DFT results

r²SCAN run on Pb7STe6 [C2/m], -0.5% equibiaxial strain in (001) finished: hole conductivity effective mass (directional harmonic mean) = 0.133 m₀, ΔE vs. the undeformed cell = 0.470 meV atom⁻¹, mean in-plane normal stress in the tension-positive convention = -0.431 GPa
SevenNet-l3i5 (machine-learned potential) run on Ti6CoCu [I4/mmm] (remark: without LO-TO splitting) finished: maximum zone-center phonon frequency (no LO-TO splitting) = 202 cm⁻¹
HSE06 run on Ba2MgSe2F2 [P-4m2], constrained to the Ba2CdSe2F2 lattice finished: computed band-gap energy = 3.52 eV
r²SCAN run on Hf2Ni2Au [P4/mbm], -2% equibiaxial strain in (100) finished: atomic volume = 15.5 Å3/atom
OFR2 run on Fe2Pd3Au [P4/mmm], spins ferromagnetic finished: density of states within about 0.4 eV of the Fermi energy = 0.693 states/eV per atom, spin polarization ratio near the Fermi energy = -55.85 %, largest atomic spin magnetic moment = 3.040 μB
PBEsol run on Zn2CdHg4STe6 [Cm] finished: atomic volume = 31.0 Å3/atom
r²SCAN run on AgCu7 [Fm-3m] finished: density = 9.347 g/cm³, average nearest-neighbor distance = 2.589 Å, unit cell dimension a = 7.323 Å, Cu-site bond length averaged over the 12 nearest neighbours = 2.589 Å
r2SCAN+SOC run on Fr3HF2 [P-3m1] finished: enthalpy of formation = -1.91 eV/atom
LDA run on CO2 [Pbcn], under 1.5 GPa pressure finished: lowest q = 0 optical phonon frequency ν_opt (minus sign if imaginary) = 42.87 cm⁻¹
r²SCAN run on BaSr3S4 [P4/mmm] finished: lowest q = 0 optical phonon frequency ν_opt (minus sign if imaginary) = 55.32 cm⁻¹
PET-OMat-S (machine-learned potential) run on Ag2Ni5 [I4/mmm] finished: lowest q = 0 optical phonon frequency ν_opt (minus sign if imaginary) = 69.09 cm⁻¹
HSE06 run on GaVO4 [Cmcm], under uniaxial strain of +0.75% in the [100] direction finished: unit cell dimension a = 5.610 Å, b-axis lattice constant = 8.206 Å, lattice constant c = 6.048 Å, density = 4.406 g/cm³, average nearest-neighbor distance = 1.742 Å, min. O–1NN distance = 1.640 Å
HSE06 run on Mg5PbSSe5 [R3] finished: atomic volume = 27.3 Å3/atom
r²SCAN run on MgBeSi2As4 [I-4], (001) in-plane biaxial strain of -3%, no out-of-plane cell relaxation finished: hole conductivity effective mass (directional harmonic mean) = 0.280 m₀, ΔE vs. the undeformed cell = 21.26 meV atom⁻¹, mean in-plane normal stress in the tension-positive convention = -5.682 GPa
HISS run on Ag7Au [C2/m], on the lattice of Ag7Cu finished: computed band-gap energy = 0.00 eV
r²SCAN run on Ca8Zn6CdIn [Cmmm] finished: enthalpy of formation = -0.29 eV/atom
r²SCAN run on KNaCu2TeSe [P-3m1], +3.6% shear deformation between [11-20] and [1-100] (remark: doubtful: the gap is so narrow that the bands may be crossed or inverted) finished: computed min. direct gap = 0.044 eV
HSE06 run on Cu2MnGeSe4 [I-42m] finished: atomic volume = 22.8 Å3/atom
WC run on W2RuCo3 [R-3m] (remark: doubtful: it includes the strain energy of another functional's geometry) finished: enthalpy of formation = 0.07 eV/atom
PET-OMat-S (machine-learned potential) run on tetragonal ZrOS [P4/nmm] finished: atomic volume = 13.9 Å3/atom; vs lab value: ZrOS (P213): volume = 15.40 Å³/atom (diffraction)
rev-vdW-DF2 run on Pb2BiTaO6 [C2/m], -3% equibiaxial strain in (100) (remark: doubtful) finished: effective mass of electrons = 0.50 m₀
LDA run on IrSn2 [Fm-3m], +0.8% equibiaxial strain in (001) finished: computed band-gap energy = 0.00 eV; vs lab value: unstrained IrSn2 (Fm-3m): band gap = 0 eV (a metal, no gap)
r²SCAN run on WNb2Ge2Si4 [C2/m], +2% uniaxial strain along [001] finished: unit cell dimension a = 12.89 Å, b-axis lattice constant = 3.276 Å, lattice constant c = 8.311 Å, density = 7.754 g/cm³, average nearest-neighbor distance = 2.659 Å, min. W–1NN distance = 2.660 Å
EV93 run on AmBr2 [P21/c] finished: largest atomic spin magnetic moment = 6.913 μB
vdW-DF3-opt1 run on TlGaSTe [P3m1], +2% biaxial strain in the (0001) plane finished: computed band-gap energy = 0.00 eV
PBEsol run on FeV3P4 [Pm] finished: atomic volume = 12.5 Å3/atom
EAM (force field) run on TiPd2Au4 [C2/m] finished: bulk modulus B = 157 GPa
r²SCAN run on Mn3Si [Pm-3n] finished: density of states within about 0.2 eV of the Fermi energy = 0.764 states/eV per atom, spin polarization ratio near the Fermi energy = 47.67 %, largest atomic spin magnetic moment = 1.775 μB; vs lab value: Mn3Si (DO3, Fm-3m): ordered moment = 0.19 μB (for Mn, A,C site)
PBEsol run on MnNi6Zn [P-6m2], uniaxial ε_[1-100] = -3.6%, ε_⊥ = 0 (remark: doubtful) finished: ΔE vs. the undeformed cell = 15.77 meV atom⁻¹
M06-SX run on SrRuAl2 [Cmcm] finished: density of states within about 0.2 eV of the Fermi energy = 0.447 states/eV per atom
r²SCAN run on Cu2ZnSnS4 [Ama2] finished: density of states within about 0.4 eV of the Fermi energy = 0.279 states/eV per atom, energy per atom referenced to the I-42m atomic arrangement = 89.63 meV atom⁻¹
r²SCAN run on Zr2Ti2CN3 [R3m], +1.2% uniaxial strain along [0001] finished: mean transverse strain ε_trans = -0.300 %